When V2ZrO4 [Imma, no. 74] is calculated with r²SCAN, the cell volume per atom is 10 Å^3/atom.

We ran PBEsol on Zn2C [P63/mmc] and found that its cell volume per atom is 14 Å^3/atom.

When MoFe3La2C4 [C222, no. 21] is calculated with r²SCAN, the cell volume per atom is 13 Å^3/atom.

When LaNaTe2 [R3m, no. 160] is calculated with r²SCAN, the cell volume per atom is 36 Å^3/atom.

We ran rVV10 on orthorhombic antimony(III) selenide [Pnma, no. 62] (-2% biaxial strain in the (010) plane) and found that its cell volume per atom is 28 Å^3/atom. Experimentally, unstrained Sb2Se3 (Pnma) has a volume of 26.92 Å³/atom (diffraction).

When LiO (dilithium peroxide) [P-62m, no. 189] (at 3 GPa) is calculated with PET-OMat-S (machine-learned potential), the cell volume per atom is 8 Å^3/atom. When LiO (P63/mmc) at ambient pressure is measured, the volume is 8.37 Å³/atom (diffraction).

We ran r²SCAN on Ga2InAuLa [Imm2, no. 44] and found that its cell volume per atom is 22 Å^3/atom.

We ran BEEF-vdW on AuSeO3 [P-1] (remark: doubtful: it relaxed to a cell whose proportions differ from the given one's by over 8%) and found that its cell volume per atom is 19 Å^3/atom.

When SnMo3S7Te [P3m1, no. 156] is calculated with HSE06+D3(BJ), the cell volume per atom is 18 Å^3/atom.

When Ba2AlNbO6 (barium aluminum niobate) [Fm-3m, no. 225] (-1.2% uniaxial strain along [111]) is calculated with PBEsol, the cell volume per atom is 12 Å^3/atom.

When TaCu3Se3Te [R3m, no. 160] is calculated with PET-OMAD-S+D3(BJ) (machine-learned potential), the cell volume per atom is 21 Å^3/atom.

When HgSnAs2 [I-42d] is calculated with PET-OMat-S (machine-learned potential), the cell volume per atom is 30 Å^3/atom.

We ran r²SCAN on ordered Ga0.75Al0.25As0.25Sb0.75 [P3m1, no. 156] (-1% uniaxial strain along [11-20]) and found that its cell volume per atom is 27 Å^3/atom.

We ran r²SCAN on In3Nb2HfTi6 [Cmmm, no. 65] and found that its cell volume per atom is 19 Å^3/atom.

We ran r²SCAN+D3(BJ) on ordered VSe1.25S0.75 [Cm, no. 8] and found that its cell volume per atom is 20 Å^3/atom.

We ran PBEsol on BeF2 (beryllium difluoride) [I-42d, no. 122] and found that its cell volume per atom is 13 Å^3/atom. In experiments on BeF2 (P6222), the volume is 12.43 Å³/atom (diffraction).